Computed values

Compound & Symmetry & Functional & Result & experiment \\
\hline
Ba$_{2}$Sr$_{6}$Cu$_{3}$Co$_{5}$O$_{24}$ & P2 & r2SCAN+U & ⟨q$_{Bader}$⟩(Ba) 1.58 e; ⟨q$_{Bader}$⟩(Sr) 1.64 e; ⟨q$_{Bader}$⟩(Cu) 1.41 e; ⟨q$_{Bader}$⟩(Co) 1.75 e; ⟨q$_{Bader}$⟩(O) -1.08 e & - \\
TiCl$_{3}$ (titanium trichloride) & C2/c & r2SCAN+U+rVV10 & electron effective mass 17.00 m₀ & - \\
Ti$_{3}$NiPd$_{2}$ & Cmmm & DFT-r2SCAN & electric field gradient V$_{zz}$ at Ni -1.04 ×10²¹ V/m²; EFG asymmetry parameter η at the Ni site 0.06; magnitude of C$_{Q}$(Ni) 4.06 MHz; max. NQR freq. (Ni) 2.03 MHz & - \\
C$_{6}$H$_{18}$HgMnN$_{4}$Sb$_{2}$Se$_{5}$ & P$\bar{1}$ & r2SCAN+rVV10 & magnitude of the Mn spin magnetic moment with spin-orbit coupling 4.10 μB & - \\
TiTa3Fe8 & R3m & r2SCAN + SOC & MCA constant -2.53 MJ/m³; E$_{MCA}$ -0.32 meV per magnetic atom; spin magnetization μ₀M 1.13 T & - \\
SrAuZn$_{2}$Si & I4mm & DFT-r2SCAN & mean Sr Bader volume 18.1 Å3; mean Au Bader volume 27.4 Å3; mean Zn Bader volume 16.0 Å3; mean Si Bader volume 21.7 Å3 & - \\
La$_{5}$Ir$_{2}$AgIn$_{2}$ & P4/mbm & DFT-r2SCAN & density of states at the Fermi level 0.57 per eV per atom & - \\
Sr3RhO6 & C2/m & DFT-r2SCAN & Rh 4d electron count per atom (filled states) 6.4; Rh 4d-band center vs. VBM (occupied states) -4.77 eV; O 2p electron count per atom (filled states) 5.0; O 2p-band center vs. VBM (occupied states) -1.82 eV & - \\
SrCdAsH & P6$_{3}$mc & DFT-r2SCAN & distance between the nearest cadmium and hydrogen atoms 1.88 Å; distance between the nearest strontium and hydrogen atoms 2.65 Å; distance between the nearest cadmium and arsenic atoms 2.69 Å & - \\
MnAsO$_{2}$ & P$\bar{1}$ & r2SCAN+U & N_3d(E$_{F}$) of Mn in states/(eV·Mn atom) 0.38; N_4s(E$_{F}$) of As in states/(eV·As atom) 0.050; N_4p(E$_{F}$) of As in states/(eV·As atom) 0.39; N_2p(E$_{F}$) of O in states/(eV·O atom) 0.13 & - \\
Cs$_{2}$Pb(OH)$_{6}$ & R$\bar{3}$ & DFT-r2SCAN & Cs 5p electron count per atom (filled states) 5.9; Cs 5p-band center vs. VBM (occupied states) -5.85 eV; Pb 6s electron count per atom (filled states) 1.0; Pb 6s-band center vs. VBM (occupied states) -6.83 eV; Pb 6p electron count per atom (filled states) 1.0; Pb 6p-band center vs. VBM (occupied states) -3.28 eV & - \\
U$_{2}$AsON & P3m1 & DFT-r2SCAN & lightness in the CIE L*a*b* color space 66; CIE a* -1; b* 0.00; chroma C* 1 & - \\
LaMg$_{7}$Cu$_{5}$ & Imm2 & DFT-r2SCAN & reflectance dip wavelength 410 nm; R at the reflectance dip 52 % & - \\
CuAl$_{2}$O$_{4}$ (copper aluminate) & P1 & r2SCAN+U & average volume per atom 9.4 Å3/atom & CuAl2O4 (Fd-3m): volume 9.40 Å³/atom (diffraction) \\
Cs$_{3}$PbCd$_{2}$Br$_{9}$ & P$\bar{3}$m1 & r2SCAN+rVV10 & Cs 5p electron count per atom (filled states) 6.0; Cs 5p-band center vs. VBM (occupied states) -7.29 eV; Pb 6s electron count per atom (filled states) 1.9; Pb 6s-band center vs. VBM (occupied states) -6.52 eV; Pb 6p electron count per atom (filled states) 1.4; Cd 4d electron count per atom (filled states) 10 & - \\
(NH4)2Nd2(CO3)(C2O4)3·2H2O & P-1 & r2SCAN+rVV10 & distance between the nearest hydrogen and oxygen atoms 0.98 Å; distance between the nearest nitrogen and hydrogen atoms 1.03 Å; distance between the nearest carbon and oxygen atoms 1.25 Å; distance between the nearest neodymium and oxygen atoms 2.42 Å & - \\